Crystal	Space group	System	Method	Remark	Result	measured
ZrTiTe4Br4	C2	-	rVV10	-	shear modulus (Hill average) 12.17 GPa; Young's modulus (Hill average) 31.11 GPa; Poisson's ratio (Hill average) 0.278	-
MgBi$_{2}$HfO$_{6}$	#146	+1.5% shear deformation between [11$\bar{2}$0] and [0001]	GGA-PBEsol	without LO-TO splitting	top optical phonon 675 cm⁻¹	-
Ca$_{2}$InSbO$_{6}$	#12	+1.6% biaxial strain parallel to (100)	RS-DDH	-	calculated smallest direct gap 4.606 eV	unstrained Ca2InSbO6 (P21/c): band gap = 4.5 eV (powder, diffuse reflectance)
Zn$_{5}$S$_{2}$SeTe$_{2}$	#8	-1% biaxial strain parallel to (001)	GGA-PBEsol	-	volume 22.8 Å³ per atom	-
Fe$_{2}$Ni$_{2}$Tl	#166	-	HSE12s	-	calculated band gap 0.00 eV	-
NaCuSe	P-6m2	-	GGA-PBEsol	without LO-TO splitting	top optical phonon 217 cm⁻¹	-
dipalladium silicide	#166	-	optB86b-vdW	-	volume 14.9 Å³ per atom	Pd2Si (P-62m): volume = 13.94 Å³/atom (diffraction)
barium fluorogermanate	#148	-	PET-MAD-S 1.6 (machine-learned potential)	-	bulk modulus 21 GPa	-
BaCu$_{2}$O$_{2}$	#141	-	B3PW91	-	calculated band gap 3.01 eV	-
2H-MoTe2	P63/mmc	-1% uniaxial strain along [1-100]	TASK	-	calculated band gap 1.10 eV	unstrained MoTe2 (2H hexagonal, P63/mmc): band gap = 0.83 eV
Rh3Ga2Al	P4/mmm	-	r²SCAN	-	volume 13.4 Å³ per atom	-
FrLuO2	P63/mmc	-	r²SCAN	-	static permittivity 19.3	-
Li$_{2}$YO$_{6}$I	#148	external pressure of 16 GPa	HSE06	-	calculated band gap 5.42 eV	-
LaYPS	R3m	-	r²SCAN	-	resistivity from phonons at 300 K (in the basal plane) 16.94 μΩ cm; resistivity from phonons at 300 K (along c) 16.46 μΩ cm; electron-phonon coupling constant λ 0.268; electrons' mean free path at 300 K 10.78 nm	-
Ti2TaMo3	Cmm2	-	r²SCAN	-	lattice constant a 3.177 Å; lattice constant b 4.603 Å; lattice constant c 13.33 Å; density 9.618 g/cm³; mean distance to the nearest neighbour 2.690 Å	-
Zn$_{3}$HgS$_{2}$Se$_{2}$	#160	-	r²SCAN	-	lowest optical phonon at the zone centre (negative if imaginary) 27.44 cm⁻¹	-
CsMnAs	#129	-	LDA	not the ground state	net moment 0.62 μB per atom	-
CaHOF	#160	-0.8% biaxial strain parallel to (0001)	GGA-PBEsol	without LO-TO splitting	top optical phonon 3453 cm⁻¹	-
CaYPt$_{4}$In$_{2}$	#187	-	HSE06	-	density of states within about 0.2 eV of the Fermi level 0.415 states/eV per atom	-
MgZr2Rh	P4mm	+1% uniaxial strain along [110]	PET-OMAD-S (machine-learned potential)	-	energy relative to the unstrained cell 0.915 meV/atom; uniaxial stress, positive in tension 1.357 GPa	-
Mg$_{2}$AgAlSe$_{4}$	#121	-	HSE06	-	mean electron mass 0.19 electron masses	-
Tl$_{2}$HgSiSe$_{4}$	#121	+1.5% biaxial strain parallel to (100)	GGA-PBEsol	-	calculated smallest direct gap 0.707 eV	-
K2MnCl4Br2	I4/mmm	+2.4% biaxial strain in the (001) plane, other dimensions held	r²SCAN	-	net moment 0.33 μB per atom	-
yttrium hypocarbide electride	#166	-	AM05	doubtful: it includes the strain energy of another functional's geometry	energy of formation -0.32 eV per atom	-